First-principles data

Compound; Space group; lab value; Functional; Atomic volume [A^3/atom]
CaCl2; #225; CaCl2 (Pnnm): volume = 28.09 Å³/atom (diffraction); GGA-PBEsol; 24
NiRhAl3; #156; -; GGA-PBE; 15
fluorite-type SiO2; #225; SiO2 (P3221): volume = 13.03 Å³/atom (diffraction); r²SCAN; 8
TiWRh3Co3; #115; -; SevenNet-0 (machine-learned potential); 13